Computed values

LaPt (Cmcm) (on the lattice of LaAu) was studied in DFT-PBE, where its electronic DOS in a window of about ±0.2 eV centered on the Fermi energy equals 0.783 states/eV per atom and its average Fermi velocity equals 5.162 10⁵ m/s.
Within DFT-r2SCAN, HfTi$_{2}$SiO$_{8}$ (Pmmm, no. 47) is found to have a density ρ of 5.738 g/cm³, a mean distance to the closest neighbouring atom of 1.904 Å, a unit cell dimension a of 2.959 Å, a lattice constant b of 6.464 Å, a length of lattice vector c of 6.511 Å and a ⟨d$_{NN}$⟩ (Ti site, 6-fold coordination) of 1.971 Å.
Within DFT-PBE, HfTiZr$_{2}$O$_{8}$ (I$\bar{4}$2m, no. 121) is found to have a volume per atom of 11.2 A^3/atom.
Si$_{2}$GeO$_{6}$ (C2, no. 5) (uniaxial strain ε = -1.5% along [100]) was studied in DFT-PBE, where its unit cell dimension a equals 8.679 Å, its lattice constant b equals 5.014 Å, its length of lattice vector c equals 5.592 Å, its density ρ equals 3.068 g/cm³ and its mean distance to the closest neighbouring atom equals 1.645 Å.
stannite-type Cu$_{2}$CoSnSe$_{4}$ was studied in DFT-PBEsol, where its volume per atom equals 21.9 A^3/atom. Measurements on Cu2CoSnSe4 (I-42m) find a volume of 22.72 Å³/atom (diffraction).
Within HSE06@PBE, Ca$_{2}$BiNbO$_{6}$ (Amm2, no. 38) (fixed Pb$_{2}$BiNbO$_{6}$ cell) is found to have a computed minimum direct band gap of 3.482 eV.
Within DFT-r2SCAN, BaSe$_{2}$ (I4/mmm, no. 139) is found to have a lowest zone-center optical phonon frequency (negative if imaginary) of 54.84 cm-1.
Within DFT (LDA), CuZn$_{2}$AlSe$_{4}$ (I$\bar{4}$2m, no. 121) is found to have a lowest zone-center optical phonon frequency (negative if imaginary) of 69.05 cm-1.
Within PBE+D3(BJ), BiLaO3 (Pmm2) (remark: without LO-TO splitting) is found to have a highest Γ-point phonon frequency of 498 cm-1.
thiospinel CuV$_{2}$S$_{4}$ was studied in MACE-MPA-0 (machine-learned potential), where its volume per atom equals 17.1 A^3/atom.
Within DFT-PBEsol, CsKSn$_{2}$Cl$_{6}$ (P4/mmm, no. 123) is found to have a computed minimum direct band gap of 0.538 eV.
Within DFT-PBEsol, Co$_{3}$Pd (R$\bar{3}$m, no. 166) (-1% biaxial strain parallel to (0001)) is found to have a total magnetic moment per atom of 1.33 μB per atom.
BiSbSe$_{3}$ (R3m, no. 160) was studied in PET-OMat-S+D3(BJ) (machine-learned potential) (remark: without LO-TO splitting), where its highest Γ-point phonon frequency equals 196 cm-1.
Nb$_{2}$O$_{5}$ (Pmmn, no. 59) (biaxially strained by +2.25% in the (010) plane, cell otherwise fixed) was studied in HSE06@PBE, where its computed electronic band gap equals 4.29 eV. As measured, unstrained Nb2O5 (amorphous) has a band gap of 3.4 eV.
SnGe2SiO8 (P3) was studied in rigid-ion Morse (force field) (remark: without LO-TO splitting), where its highest Γ-point phonon frequency equals 1060 cm-1.
Within PBE+D3(BJ), Sn$_{2}$SSe$_{3}$ (P$\bar{3}$m1, no. 164) (uniaxial strain ε = -2% along [1$\bar{1}$00]) is found to have a reciprocal of the direction-averaged inverse hole effective mass of 0.671 m₀, a strain energy E$_{s}$ of 3.016 meV/atom and a uniaxial normal stress (compression negative) of -1.948 GPa.